First-principles data

* polar orthorhombic (Pca21) ZrO2, (101) film at +1% biaxial strain: r2SCAN (remark: not checked against measurements) unit-cell parameter a 5.291 angstrom, unit-cell parameter b 5.123 angstrom, c lattice parameter 5.100 angstrom
* Cr-doped rocksalt AlN with 25% of the cation sites substituted, stress-free, one quasi-random Al36Cr12N48 cell: r2SCAN (remark: not checked against measurements; an electronic state is unsure) unit-cell parameter a 4.077 angstrom
* wurtzite ZnO with hafnium substituted on 4.17% of cation sites and a compensating cation-vacancy concentration of 4.17% of cation sites, stress-free, one quasi-random Zn44Hf2O48 cell: LDA (remark: not checked against measurements) unit-cell parameter a 3.208 angstrom, c lattice parameter 5.094 angstrom
* rutile TiO2 with 1 Al for Ti and 1 interstitial H in 8 formula units, lowest arrangement found, (101) film clamped to the lattice of RuO2, space group P1, the ideal rutile cell's axes: r2SCAN+rVV10 (remark: not checked against measurements; for one orientation of the dopants) cell parameter a 4.658 angstrom, b lattice parameter 4.410 angstrom, unit cell parameter c 2.951 angstrom, V_f.u. 30.29 Å3, maximum lattice angle deviation from 90° 0.7 deg
* Zn-Ge co-doped wurtzite GaN with 4.17% Zn and 4.17% Ge on the cation sites, stress-free, one quasi-random Ga44Zn2Ge2N48 cell: r2SCAN (remark: not checked against measurements) unit-cell parameter a 3.184 angstrom, c lattice parameter 5.187 angstrom
* TiO2 in the rutile structure with Sn occupying 1 of the Ti sites in 8 formula units, (110) film at 0% biaxial strain, space group C2/m, the ideal rutile cell's axes a ≤ b: LDA (remark: not checked against measurements) cell parameter a 4.577 angstrom, b lattice parameter 4.577 angstrom, unit cell parameter c 2.953 angstrom, V_f.u. 30.93 Å3
* B2 ZrRu: r2SCAN a-axis lattice constant 3.259 angstrom; vs measured: a = 3.25 Å (diffraction)
* orthorhombic BaPd (Cmcm), axes a < c < b: RPBE a-axis lattice constant 4.512 angstrom, b-axis lattice constant 12.167 angstrom, unit-cell parameter c 4.803 angstrom
* rocksalt Al0.67Sc0.33N co-doped with 2.08% Ti on the cation sublattice and 2.08% C on the anion sublattice, stress-free, one quasi-random Al31Sc16TiCN47 cell: LDA (remark: not checked against measurements) unit-cell parameter a 4.183 angstrom
* tetragonal La2H5 (I41/amd): r2SCAN a-axis lattice constant 5.591 angstrom, unit-cell parameter c 11.337 angstrom
* wurtzite Al0.75Sc0.25N with Be on 8.33% of the cation sites and O on 8.33% of the anion sites, stress-free, one quasi-random Al32Sc12Be4N44O4 cell: HSE06 (remark: not checked against measurements) unit-cell parameter a 3.220 angstrom, c lattice parameter 4.948 angstrom
* Heusler LuPd2In: RPBE a-axis lattice constant 6.798 angstrom; vs measured: a = 6.635 Å (powder X-ray diffraction)
* tetragonal SrNiSn3 (I4mm): r2SCAN a-axis lattice constant 4.747 angstrom, unit-cell parameter c 10.900 angstrom; vs measured: a = 4.74, c = 10.88 Å (single crystal, single-crystal X-ray diffraction)
* hcp Re (P63/mmc): RPBE (remark: the lattice has imaginary phonons at 295 K in one or more functionals) a-axis lattice constant 2.785 angstrom, unit-cell parameter c 4.500 angstrom; vs measured: a = 2.76, c = 4.46 Å (hcp, 298 K)
* polar orthorhombic (Pca21) Hf0.5Zr0.5O2 with Y on 3.12% of the cation sites and H on 1.56% of the anion sites, stress-free, one quasi-random Zr16Hf15YO63H cell: LDA (remark: not checked against measurements) unit-cell parameter a 5.200 angstrom, unit-cell parameter b 5.005 angstrom, c lattice parameter 5.025 angstrom
* layered hexagonal phase of AlN with an ytterbium cation fraction of 16.7%, constrained to stay flat, stress-free, one quasi-random Al40Yb8N48 cell: r2SCAN+rVV10 (remark: not checked against measurements) unit-cell parameter a 3.387 angstrom, c lattice parameter 4.329 angstrom
* layered h-AlN (constrained flat) with 25% In on the cation sublattice and the dopants restricted to every other c-plane, stress-free, Al36In12N48 cell: r2SCAN+rVV10 (remark: not checked against measurements) unit-cell parameter a 3.406 angstrom, c lattice parameter 4.410 angstrom
* AlN, layered hexagonal, buckling suppressed by constraint, cation-site dopants Zn (8.33%) and Zr (8.33%), stress-free, one quasi-random Al40Zn4Zr4N48 cell: r2SCAN (remark: not checked against measurements) unit-cell parameter a 3.340 angstrom, c lattice parameter 4.276 angstrom
* h-BN-like bulk AlN (layers kept flat) with 4.17% cation-site Ti and 4.17% anion-site C substitution, stress-free, one quasi-random Al46Ti2C2N46 cell: PBEsol (remark: not checked against measurements) unit-cell parameter a 3.313 angstrom, c lattice parameter 4.162 angstrom
* rock salt GaN with Sc on 12.5% of the cation sites, stress-free, one quasi-random Ga42Sc6N48 cell: r2SCAN+rVV10 unit-cell parameter a 4.250 angstrom
* Pd2Zn (Pnma), axes b < a < c: r2SCAN a-axis lattice constant 5.348 angstrom, b-axis lattice constant 4.149 angstrom, unit-cell parameter c 7.749 angstrom; vs measured: a = 5.35, b = 4.14, c = 7.65 Å (on the paper's own axes)
* polar orthorhombic (Pca21) Hf0.5Zr0.5O2 with Mg on 6.25% of the cation sites and compensating vacancies on 3.12% of the O sites, stress-free, one quasi-random Hf15Zr15Mg2O62 cell: r2SCAN+rVV10 (remark: not checked against measurements) unit-cell parameter a 5.220 angstrom, unit-cell parameter b 5.045 angstrom, c lattice parameter 5.078 angstrom
* Ruddlesden-Popper Sr2SnO4, stress-free, space group P42/ncm, the ideal Ruddlesden-Popper cell's axes a ≤ b: PBEsol cell parameter a 4.094 angstrom, b lattice parameter 4.094 angstrom, unit cell parameter c 12.356 angstrom, V_f.u. 103.55 Å3
* PdSbSe (P213): r2SCAN a-axis lattice constant 6.390 angstrom; vs measured: a = 6.323 Å